Q: What does AM05+U give for shandite Ni3Pb2S2 (biaxially strained by -1% in the (0001) plane)?
A: The volume is 16.0 Å³/atom.
Experiment gives unstrained Ni3Pb2S2 (R-3m) a volume of 17.51 Å³/atom (diffraction).

Task: estimate the GGA-PBE result for tetragonal Pb2CrMoO8 (space group #119) (remark: doubtful).
Answer: volume 17.0 Å³/atom

Task: estimate the GGA-PBEsol result for monoclinic Au3In2 (space group #12).
Answer: volume 19.4 Å³/atom

Task: estimate the PBEsol+D3(BJ) result for cubic zinc(II) oxide (space group #216) (biaxially strained by -2% in the (111) plane).
Answer: volume 11.5 Å³/atom
When unstrained ZnO (P63mc) is measured, the volume is 11.80 Å³/atom (diffraction).

Task: estimate the GGA-PBEsol result for shandite-type Rh3Pb2Se2 (at 8 GPa).
Answer: volume 18.2 Å³/atom

Q: What does PET-MAD-S 1.6 (machine-learned potential) give for kyanite (Al2SiO5) (+3% uniaxial deformation along [001])?
A: The volume is 9.3 Å³/atom.
In experiments on unstrained Al2SiO5 (P-1), the volume is 9.19 Å³/atom (diffraction).

Q: What does PET-OMat-S (machine-learned potential) give for monoclinic BaPd2As2 (space group #12)?
A: The volume is 21.8 Å³/atom.

Task: estimate the GGA-PBE result for trigonal AlGaP2 (space group #156) (at 6 GPa).
Answer: volume 19.5 Å³/atom

Task: estimate the vdW-DF result for hexagonal KCo2In9 (space group #191).
Answer: volume 26.2 Å³/atom
Experimentally, KCo2In9 (P6/mmm) has a volume of 23.63 Å³/atom (293 K, diffraction).

Q: What does GGA-PBE give for trigonal Ge7C (space group #156)?
A: The volume is 21.0 Å³/atom.

Task: estimate the MACE-MPA-0 (machine-learned potential) result for tetragonal Fe2Pt3Ni3 (space group #99) (+1% uniaxial deformation along [001]).
Answer: volume 13.3 Å³/atom

Q: What does r2SCAN+rVV10 give for half-Heusler TiCoAs (space group #216) (at 2.5 GPa)?
A: The volume is 14.1 Å³/atom.

Task: estimate the GGA-PBE result for CaCdAsI (space group Pmm2).
Answer: volume 39.8 Å³/atom

Task: estimate the GGA-PBEsol result for tetragonal AuIn (space group #123).
Answer: volume 20.0 Å³/atom

Task: estimate the r²SCAN result for orthorhombic SnGeO4 (space group #30).
Answer: volume 10.5 Å³/atom

Task: estimate the r²SCAN result for hexagonal octalithium stannate (space group #185).
Answer: volume 9.8 Å³/atom
Experimentally, Li8SnO6 (R-3) has a volume of 8.77 Å³/atom (diffraction).

Q: What does GGA-PBE give for tetragonal Zr3Ti3In2C2 (space group #115) (biaxially strained by +2.25% in the (001) plane)?
A: The volume is 17.8 Å³/atom.

Task: estimate the GGA-PBEsol result for orthorhombic vanadium(IV) oxide (space group #74) (ferromagnetic (100) planes stacked antiferromagnetically).
Answer: volume 15.6 Å³/atom
In the lab, VO2 (P21/c) shows a volume of 9.84 Å³/atom (diffraction).

Task: estimate the EAM (force field) result for CoPd (space group R-3m) (at 3 GPa).
Answer: volume 13.0 Å³/atom

Task: estimate the GGA-PBEsol result for In2GaAlP4 (space group I-4).
Answer: volume 22.6 Å³/atom

Q: What does PET-OMat-S (machine-learned potential) give for monoclinic MnNbSn2 (space group #4)?
A: The volume is 19.6 Å³/atom.

Task: estimate the MACE-MPA-0 (machine-learned potential) result for rhombohedral nickel monoxide (space group #166).
Answer: volume 9.6 Å³/atom
In the lab, NiO (Fm-3m) shows a volume of 9.08 Å³/atom (diffraction).

Task: estimate the PET-OMat-S (machine-learned potential) result for tetragonal Ni9Al3C (space group #123) (biaxially strained by +1.2% in the (001) plane).
Answer: volume 11.1 Å³/atom

Q: What does rVV10 give for ReAg2Cl6 (space group R-3) (remark: not the ground state)?
A: The volume is 23.3 Å³/atom.
As measured, ReAg2Cl6 (R-3) has a volume of 23.19 Å³/atom (293 K, diffraction).